PBEsol gives In5SbAs4 (I4/mmm) a computed VBM–CBM gap of 0.0 eV.
r²SCAN-L gives C4H12Br2CuN20 (P4nc) (using the C4H12Cl2CuN20 cell parameters) a highest spin magnetic moment among all atomic sites of 0.637 μB.
HSE06 predicts that monoclinic barium bismuthate (C2/m) (at 12 gigapascals) has a unit-cell edge length a of 10.31 angstrom, a cell parameter along the b axis of 5.944 angstrom, a length of lattice vector c of 6.059 angstrom, a calculated density of 8.663 g/cm³, a mean nearest-neighbour distance of 2.186 angstrom and a minimum distance from Bi to its nearest neighbors of 2.063 angstrom. Experiment gives BaBiO3 (monoclinic distorted perovskite, C2/m) a = 6.182, b = 6.136, c = 8.663 Å (ceramic, 300 K, X-ray powder diffraction, on the paper's own axes). Experiment gives BaBiO3 (orthorhombic) at ambient pressure a density of 7.88 g/cm³.
rev-vdW-DF2 gives ZnSnSeTe (P21/m) an atomic volume of 28 Å³/atom.
PET-OMAD-S (machine-learned potential) predicts that AlSc3N4 (P2/m) has an atomic volume of 10 Å³/atom.
r²SCAN predicts that TiSi (titanium monosilicide) (Cmmm) has a lowest zone-center optical phonon frequency (negative if imaginary) of 148.9 cm-1.
r²SCAN gives CsHoSe2 (R-3m) a formation energy of -2.1 eV per atom.
LDA predicts that Al4BP5 (R3m) has an electron band mass of 0.35 mₑ.
PBEsol gives NiPtCo2 (Pmmm) a B0 of 243 GPa.
r²SCAN gives AcLaBa2O4Br2 (Amm2) (using the Ba2LaAcO4I2 cell parameters) a mean nearest-neighbour distance of 2.694 angstrom and a Br-site bond length averaged over the 22 nearest neighbours of 4.150 angstrom.
MACE-MPA-0 (machine-learned potential) predicts that Hf7Co6 (R-3m) has a B0 of 153 GPa.
r²SCAN gives A15 V3Ir (Pm-3n) (+3% shear strain between [110] and [001]) (remark: doubtful) a density of states within about 0.2 eV of the Fermi energy of 0.606 states/eV per atom.